| compound | space group | case | method | result | experiment |
|---|---|---|---|---|---|
| MoSeTe | - | 2D form, in-plane ε_xx = ε_yy = +2.4% | DFT (LDA) | theoretical band gap 0.97 eV | - |
| Ta3VS10 | Pm | - | DFT (LDA) | ΔE_f -0.74 eV/atom | - |
| Ta6CN2 | P312 | -1.2% uniaxial strain parallel to [0001] | DFT-PBE | electronic density of states near the Fermi level (within about 0.2 eV) 0.284 states/eV per atom | - |
| Ta | Im-3m | - | DFT-r2SCAN | average volume per atom 18.1 Å3/atom | volume 18.06 Å³/atom (diffraction) |